{"compound": "Al2Ca5", "space_group": "R-3m", "method": "r2SCAN", "shear modulus [GPa]": 19, "Young's modulus [GPa]": 46}
{"compound": "CsCl-type MgO", "system": "(100) face", "method": "r2SCAN", "remark": "perhaps lowered by a distortion", "surface energy [J/m²]": 4.12, "lab value": "MgO (phase not stated): surface energy = 1.2 J/m² ((100) face, 77 K, effective fracture surface energy, in liquid N2, cleavage)"}
{"compound": "NaBS2", "space_group": "R-3c", "method": "HSE06", "computed least direct gap [eV]": 3.41}
{"compound": "NiTaP", "space_group": "P-62m", "method": "r2SCAN", "magnetic moment [μB per atom]": 0.00}
{"compound": "Ti6Sr2O13", "space_group": "C2/m", "system": "(20-1) face", "method": "r2SCAN", "ionization energy [eV]": 3.28}
{"compound": "ScO2", "space_group": "C2/m", "system": "(11-1) surface", "method": "r²SCAN+rVV10", "surface energy [J/m²]": 1.22}
{"compound": "Zn3Ni2Sc3", "space_group": "P-62m", "method": "r2SCAN", "volume [Å³ per atom]": 16.5}
{"compound": "Al4GeO8", "space_group": "C2/m", "method": "r2SCAN", "density [g/cm³]": 3.99, "energy above competing phases [meV/atom]": 13, "cohesive energy [eV/atom]": 6.10, "lab value": "Al4GeO8 (phase not stated): density = 3.63 g/cm³"}
{"compound": "delafossite InCuO2", "space_group": "R-3m", "method": "r²SCAN+rVV10", "volume [Å³ per atom]": 13.5, "lab value": "volume = 13.60 Å³/atom (diffraction)"}
{"compound": "PtMg", "space_group": "P2_13", "system": "(100) face", "method": "r2SCAN", "surface energy [J/m²]": 1.22}
{"compound": "Ca3ScAl8", "space_group": "R3m", "method": "r2SCAN", "mass that the first step takes up as F2 [%]": 5.0}
{"compound": "AlGaO3", "space_group": "R32", "method": "G₀W₀@r²SCAN", "computed excess of the least direct gap over the band gap by G0W0, before the exciton [eV]": 0.16}
{"compound": "CoC4H2O4·3H2O", "space_group": "Cc", "method": "r²SCAN+rVV10", "remark": "the magnetic order is undecided", "largest atomic moment [μB]": 2.59, "magnetisation [T]": 0.20, "lead of parallel spins over the best other order [meV per magnetic atom]": 0.0}
{"compound": "Ni2Y3Si2", "space_group": "Pbcm", "method": "r2SCAN", "remark": "the magnetic order is undecided", "largest atomic moment [μB]": 0.09, "magnetisation [T]": 0.06, "size of the spin polarisation at Fermi level [%]": 2}
{"compound": "CoFe5", "space_group": "Cmmm", "system": "(100) face", "method": "r2SCAN", "surface energy [J/m²]": 2.60}
{"compound": "ScAsTe", "space_group": "Pnma", "system": "(210) face", "method": "r²SCAN+rVV10", "surface energy [J/m²]": 0.86}